hexagonal Co2P: calculated and measured properties

Lattice constant c: calculated: DFT-PBEsol 3.359 Å; DFT-PBE 3.402 Å | lab: 3.476 Å (X-ray powder diffraction); 3.457 Å
Lattice constant a: calculated: DFT-PBEsol 5.656 Å; DFT-PBE 5.722 Å | lab: 5.722 Å (X-ray powder diffraction); 5.742 Å